{"formula": "Co3NiGeSi3", "sg": "R3", "xc": "GGA-PBEsol", "a [Å]": 6.271, "c [Å]": 7.755}
{"formula": "MoVS2Se2", "sg": "P3m1", "case": "Sb substituting for Se (next to 3 Mo), 1 in 8", "xc": "PBE+D3(BJ)", "a [Å]": 3.220, "c [Å]": 12.16, "average nearest-neighbor distance at the 3-coordinate dopant site [Å]": 2.773, "relative change in mean atomic volume [%]": 0.127}
{"formula": "Al2Cu intermetallic", "sg": "Immm", "case": "(110) surface plane, 6.8 Å film", "xc": "EAM (force field)", "E_surf [J/m2]": 1.17}
{"formula": "Ag9In2Sn intermetallic", "sg": "P2/m", "case": "Mg substituting for Ag (site 4 of 4), 1 in 18", "xc": "GGA-PBE", "remark": "doubtful: it includes the strain energy of another functional's geometry", "ΔE_sub [eV]": -0.50}
{"formula": "quartz-type GeO2(0001)", "case": "5.8 Å film", "xc": "HSE", "E_vac − E_CBM [eV]": 5.90}
{"formula": "Pb3Hf3N8 (lead hafnium nitride)", "sg": "Imm2", "case": "S substituting for N (site 4 of 4), 1 in 16", "xc": "r²SCAN", "remark": "doubtful: it includes the strain energy of another functional's geometry", "ΔE_sub [eV]": -0.73}
{"formula": "MnP-type NiGe(010)", "case": "3.5 Å film", "xc": "GGA-PBEsol", "E_surf [J/m2]": 1.48}
{"formula": "wurtzite AlP(10-10)", "sg": "P63mc", "case": "10.0 Å film", "xc": "GGA-PBEsol", "E_vac − E_CBM [eV]": 3.98}
{"formula": "ordered Mg0.5Zn0.5O", "sg": "P3m1", "case": "neutral vacant O site (next to 1 Mg and 3 Zn), 36-atom cell, from the pure elements", "xc": "GGA-PBE", "remark": "doubtful: it includes the strain energy of another functional's geometry", "defect formation enthalpy ΔHf [eV]": 4.10}
{"formula": "Hf2Zr2CN3", "sg": "R3m", "xc": "GGA-PBEsol", "atomic volume [A^3/atom]": 11.8}
{"formula": "PdNiGeSi(010)", "sg": "Pmn21", "case": "17.1 Å film", "xc": "GGA-PBE", "density of states within about 0.2 eV of the Fermi energy [states/eV per atom]": 0.419}
{"formula": "anatase TiO2", "sg": "I41/amd", "xc": "GGA-PBE", "atomic volume [A^3/atom]": 11.7, "measured": "volume 11.37 Å³/atom (298 K, diffraction)"}
{"formula": "NbW2Si6", "sg": "C2/m", "case": "(100) surface, 11.9 Å film", "xc": "LDA", "density of states within about 0.2 eV of the Fermi energy [states/eV per atom]": 0.332}
{"formula": "GaAl5PSb2As3", "sg": "Pm", "xc": "PET-OMat-S (machine-learned potential)", "Hill shear modulus [GPa]": 34.98, "E_VRH [GPa]": 87.94, "maximum zone-centre phonon frequency ω_max of the modelled cell [cm^-1]": 386.0, "E_mix (ref. GaAl5PAs5 and GaAl5PSb5, both Pm) [meV atom⁻¹]": 24.14}
{"formula": "SnGe4STe4(11-20)", "sg": "R3m", "case": "8.4 Å film", "xc": "HSE", "E_vac − E_CBM [eV]": 3.85}
{"formula": "ScInN2", "sg": "R-3m", "xc": "GGA-PBE", "harmonic average of the effective mass of holes over crystal directions [m_0]": 0.420, "Hill shear modulus [GPa]": 101.1, "E_VRH [GPa]": 255.7, "elastic stiffness constant C11 [GPa]": 359.1, "elastic stiffness constant C12 [GPa]": 104.9}